PBE gives marcasite FeTe2 in Pnnm (-3% uniaxial strain along [010]) an E(ε) − E(0) of 13.50 meV atom⁻¹ and an axial stress under uniaxial loading (tensile positive) of -6.884 GPa. Measurements on unstrained K2SiF6 (Fm-3m) find a volume of 14.99 Å³/atom (diffraction). BLYP gives cubic K2SiF6 in Fm-3m (-1.6% uniaxial strain along [001]) a V/N of 14.9 Å³/atom.